Calculated properties

compound	symmetry	system	method	remark	result	experiment
Pb2SnHfS6	Amm2	on the lattice of Pb2SnTiS6	DFT-r2SCAN	-	mean electron effective mass 0.88 m_e	-
ZrCoAs	F-43m	-	DFT-r2SCAN	-	theoretical band gap 1.37 eV	-
WMoSe2Te2	P3m1, #156	-	RPBE	doubtful: the k-points may have missed a band edge, or a crossing of bands	mean electron effective mass 0.55 m_e	-
ZnTiO3 (zinc metatitanate)	R-3c, #167	-	DFT-PBEsol	-	volume 10.2 Å³/atom	-
CuGaBr4 (copper gallium bromide)	P2/m, #10	-	r²SCAN+D3(BJ)	-	mean electron effective mass 1.13 m_e	-
MgCdZn2O4	Pm	-	DFT-PBEsol	doubtful	hole mass (harmonic mean over directions) 1.089 m_e	-
SiGe	P3m1	-	DFT-PBE	-	lowest optical phonon at the zone centre (negative if imaginary) 57.02 cm⁻¹	-
W2S3Se	-	ultrathin sheet	DFT-PBEsol	doubtful	electron affinity 3.51 eV	-
intermetallic Re4Ag	I4/mmm, #139	-	DFT-PBE	doubtful: it includes the strain energy of another functional's geometry	formation energy 0.38 eV/atom	-
scheelite-type HfSiO4	I41/a	-	PBE0@PBE	-	theoretical band gap 7.61 eV	HfSiO4 (amorphous): band gap 6.0 eV
Y2Se2HI	Pmm2, #25	-	DFT-PBEsol	-	longest distance from I to its first shell of neighbours 2.976 Å	-
GaAlSb2 (gallium aluminum antimonide)	P-4m2, #115	-	PET-OMAD-S (machine-learned potential)	-	bulk modulus 48 GPa	-
GaTe (gallium monotelluride)	-	ultrathin sheet	optB88-vdW	-	electron affinity 3.97 eV	-
Sn2Ge5C	P3m1, #156	-	DFT-PBE	-	bulk modulus 58 GPa	-
cubic perovskite LaScO3	Pm-3m	-	DFT-r2SCAN	-	theoretical band gap 3.27 eV	LaScO3 (Pnma): band gap 6.0 eV (onset of optical conductivity)
CaSrSn2O6 (calcium strontium tin oxide)	Amm2, #38	-	rigid-ion Morse (force field)	-	lowest optical phonon at the zone centre (negative if imaginary) -29.95 cm⁻¹	-
Co3Cu3Cd2N2	P-4m2	-	HSE03	-	theoretical band gap 0.00 eV	-
Cd3S2Se	P3m1, #156	-	Stillinger-Weber (force field)	-	volume 25.8 Å³/atom	-
HfW2TiSi4 (hafnium tungsten titanium silicide)	Pm, #6	+0.5% biaxial strain in the (001) plane	DFT-PBE	-	theoretical band gap 0.00 eV	-
In2GaAlAs4	Pmm2	-	DFT-PBEsol	-	volume 25.4 Å³/atom	-
Nd2ZnO4 (neodymium zinc oxide)	I4/mmm, #139	-	SevenNet-0 (machine-learned potential)	-	bulk modulus 129 GPa	-
β-NaFeO2-type zinc germanium dinitride	-	-1.2% biaxial strain in the (010) plane	DFT-PBE	-	lattice constant a 5.444 Å; lattice constant b 6.550 Å; lattice constant c 5.186 Å; density 5.963 g/cm³; mean distance to the nearest neighbour 1.913 Å; shortest distance from N to its first shell of neighbours 1.867 Å	ZnGeN2 (ordered orthorhombic, wurtzite-derived, Pna21): a = 6.44, b = 5.467, c = 5.191 Å (Pna21 setting, x-ray diffraction, on the paper's own axes)
FeCoPtNi	Pmmm	-	MACE-MPA-0 (machine-learned potential)	without LO-TO splitting	highest zone-center phonon frequency 227 cm-1	-
Zn2SnSiO6	R3	-	MACE-MPA-0 (machine-learned potential)	-	elastic constant C44 91.26 GPa	-
Li2TaNbS6 (lithium tantalum niobium sulfide)	R-3, #148	-	DFT-PBE	doubtful	density of states within about 0.2 eV of the Fermi level 0.047 states/eV per atom	-
GaSe (gallium monoselenide)	P-6m2, #187	-	PBE+D3	-	hole mass (harmonic mean over directions) 0.210 m_e	hole mass 1.1 m_e (epsilon (AB stacking), in the basal plane, 85 K, ARPES)
Lu2TaNbO8 (lutetium tantalum niobium oxide)	Immm, #71	-	DFT-PBE	-	theoretical band gap 2.22 eV	-
PbSiAs2	R3m	-	PBEsol+D3(BJ)	-	theoretical band gap 0.00 eV	-
CdZnSi2O6	R3, #146	-	SevenNet-l3i5 (machine-learned potential)	-	elastic constant C44 29.26 GPa; Poisson's ratio (Hill average) 0.289; longitudinal speed of sound in a polycrystal 6.130 km/s; transverse speed of sound in a polycrystal 3.337 km/s; elastic Debye temperature 504.4 K	-
LiAuO (lithium gold oxide)	Fddd, #70	at 20 GPa	DFT-r2SCAN	-	volume 10.8 Å³/atom	-
V2S3Se	P3m1, #156	-	DFT-r2SCAN	-	net magnetic moment 0.31 μB/atom	-
MoSSe	P-6m2, #187	-2.4% uniaxial strain along [1-100]	HSE06@PBE	-	theoretical band gap 1.22 eV	MoSSe (Janus 1H monolayer, P3m1): optical gap 1.75 eV (monolayer, 77 K, photoluminescence)